Within DFT-HSE06, vanadyl arsenate (space group No. 2) is found to have a calculated band gap of 4.00 eV.
Within DFT-HSE06, Ca₂LaGa₃HfSi₂O₁₄ (space group No. 5) is found to have a calculated band gap of 5.86 eV.
CrMoN₂ (space group No. 194) was studied in DFT-HSE06, where its calculated band gap equals 0.00 eV.
MgAl₄B₂O₁₀ (space group No. 14) was studied in DFT-r2SCAN, where its calculated band gap equals 6.98 eV.
Within DFT-r2SCAN, Ag2CuReO4Te (space group P212121) is found to have a calculated band gap of 1.67 eV.
Cu2MgSiTe4 (space group I-4) was studied in DD-r2SCANH with spin-orbit coupling, where its calculated band gap equals 1.19 eV.
Within DFT-PBEsol, LaRe₄Ge₂ (space group No. 58) is found to have a calculated band gap of 0.00 eV.
Na6O2IBr (space group Fm-3m) was studied in DFT-HSE06, where its calculated band gap equals 3.53 eV.
YbHf₆O₁₀N₂ (space group No. 1) was studied in r2SCANh, where its calculated band gap equals 1.33 eV.
Within DFT-r2SCAN, YMg₅Si (space group No. 129) is found to have a calculated band gap of 0.00 eV.
Within an optimally tuned hybrid with spin-orbit coupling, beta-bismuth sesquioxide is found to have a calculated band gap of 2.69 eV. In the lab, Bi2O3 (P-421c) shows a band gap of 2.58 eV (β, indirect).
BaGa₂Te₄ (space group No. 97) was studied in G0W0 with spin-orbit coupling, where its calculated band gap equals 1.28 eV.
Within DFT-HSE06, Lu2Si4CN6 (space group P21/c) is found to have a calculated band gap of 4.58 eV.
Na5PS4Br2 (space group Amm2) was studied in DFT-HSE06, where its calculated band gap equals 3.86 eV.
Be₄TeSe₃ (space group No. 156) was studied in HSE06 with spin-orbit coupling, where its calculated band gap equals 2.56 eV.
Bi(TeO₃)I (space group No. 62) was studied in DFT-HSE06, where its calculated band gap equals 3.28 eV.
Ba₆Al₂TeO₁₂ (space group No. 69) was studied in DFT-HSE06, where its calculated band gap equals 4.00 eV.
Nb₃GeC₂ (space group No. 194) was studied in DFT-r2SCAN, where its calculated band gap equals 0.00 eV.
Ba₇CuIr₈F₄₈ (space group No. 1) was studied in DFT-HSE06, where its calculated band gap equals 1.01 eV.
magnesium pyrovanadate (space group No. 12) was studied in DFT-r2SCAN, where its calculated band gap equals 2.86 eV.
MgTa₂N₄ (space group No. 227) was studied in DFT-HSE06, where its calculated band gap equals 1.27 eV.
monoclinic CoGe (space group C2/m) was studied in DFT-r2SCAN, where its calculated band gap equals 0.00 eV. Experimentally, CoGe (P213) has a band gap of 0 eV (metallic, no gap).
Cs₂Zn₂O₃ (space group No. 12) was studied in DFT-HSE06, where its calculated band gap equals 2.80 eV.
K9Sc6Sb7Se24 (space group C2/m) was studied in DFT-HSE06, where its calculated band gap equals 1.16 eV.